First-principles data

- Cd2PbS3 (P-3m1), on the lattice of Mg2PbS3: DFT-r2SCAN average nearest-neighbor distance 2.700 angstrom, average nearest-neighbor distance at the 6-coordinate Cd site 2.672 angstrom
- ordered Cd$_{0.8}$Zn$_{0.2}$S$_{0.2}$Te$_{0.8}$ (R3m): DFT-r2SCAN Debye temperature from elastic constants 179.5 K
- Cd$_5$Cu (Pmmm): WC (remark: doubtful: it includes the strain energy of another functional's geometry) total-energy difference E − E_P4/mmm -8.62 meV per atom
- Ti$_2$SnPtTe$_8$ (P2/m): r2SCAN+D3(BJ) average nearest-neighbor distance at the 3-coordinate Te site 2.803 angstrom
- NbIrCo$_2$ (Amm2), -2% uniaxial strain along [010]: PBEsol+DMFT long-time d-shell moment in the paramagnet (maximum over sites) 0.319 μ_B, largest instantaneous d-shell magnetic moment 1.724 μ_B, quasiparticle mass enhancement factor m*/m$_b$ 1.477
- NbFe$_6$Ge$_4$Si$_2$ (P6/mmm): PET-OMat-S (machine-learned potential) (remark: without LO-TO splitting) highest Γ-point phonon frequency 433 cm⁻¹
- Rb2KNaCu2As2 (Pm): TPSS (remark: doubtful: it includes the strain energy of another functional's geometry) formation energy from the elements -0.27 eV/atom
- TaWIrPt$_5$ (Amm2): DFT-PBEsol (remark: without LO-TO splitting) highest Γ-point phonon frequency 189 cm⁻¹
- HgTe (F-43m), -3% biaxial strain in the (110) plane: LAK calculated VBM–CBM gap 0.00 eV; vs lab value: unstrained HgTe (F-43m): band gap = 0 eV (a semimetal, at an unstated temperature)
- Mg$_2$LaTaO$_6$ (R-3), +3% uniaxial strain along [11-20]: AM05 (remark: doubtful) direction-averaged hole mass m$_h$ (harmonic mean) 2.563 mₑ
- LaMn$_3$O$_4$ (Pm-3n): DFT-PBEsol density of states within about 0.4 eV of the Fermi energy 0.647 states/eV per atom, spin polarization near the Fermi level -32.28 %, Hill shear modulus 66.30 GPa, Young's modulus (Voigt–Reuss–Hill average) 167.1 GPa, C$_{11}$ 171.6 GPa, C$_{12}$ 88.20 GPa
- Al3GaSe6 (Cm), +3% biaxial strain in the (001) plane, other dimensions held: DFT-r2SCAN calculated VBM–CBM gap 2.51 eV
- In3Al3Sb2As4 (P3m1): MS1 atomic volume 28.1 A^3/atom
- La$_3$Pd$_4$Cd$_4$ (Immm): DFT-PBEsol density of states within about 0.4 eV of the Fermi energy 0.579 states/eV per atom, Hill shear modulus 20.39 GPa, Young's modulus (Voigt–Reuss–Hill average) 56.67 GPa, Poisson's ratio (Voigt–Reuss–Hill average) 0.390, polycrystalline longitudinal elastic wave velocity v$_l$ 3.596 km s⁻¹, v$_t$ (polycrystal) 1.527 km s⁻¹
- V$_6$WSi (Pm-3): DFT-HSE06 (remark: without LO-TO splitting) highest Γ-point phonon frequency 318 cm⁻¹
- Sc$_4$AuAg$_2$Cd (R-3m), +1% uniaxial strain along [0001]: PET-OMat-S (machine-learned potential) atomic volume 20.7 A^3/atom
- ZrIr (P4/mmm): DFT-r2SCAN atomic volume 17.7 A^3/atom; vs lab value: ZrIr (Pm-3m): volume = 18.26 Å³/atom (diffraction)
- WCo$_4$Al$_5$ (P4/mmm): AM05 (remark: doubtful: it includes the strain energy of another functional's geometry) formation energy from the elements -0.47 eV/atom
- Hf2IrPdSi2 (P21/m): PET-OMat-S (machine-learned potential) configurational energy (P21/c ordering taken as zero) -1.631 meV per atom
- SnSe (Pm-3m), on the lattice of SnTe: DFT-HSE06 density of states within about 0.2 eV of the Fermi energy 0.247 states/eV per atom, mean carrier speed at the Fermi energy 5.612 10⁵ m/s
- Ti$_5$Rh$_4$Co (P4/mmm): PET-OMat-S (machine-learned potential) (remark: without LO-TO splitting) highest Γ-point phonon frequency 284 cm⁻¹
- Zn5In2Se8 (I-4m2): DFT-r2SCAN atomic volume 24.9 A^3/atom
- BaSrLiRuO$_6$ (F-43m): DFT-r2SCAN formation energy from the elements -2.07 eV/atom
- Sr$_2$BO$_3$Br (P321): DFT-r2SCAN formation energy from the elements -2.86 eV/atom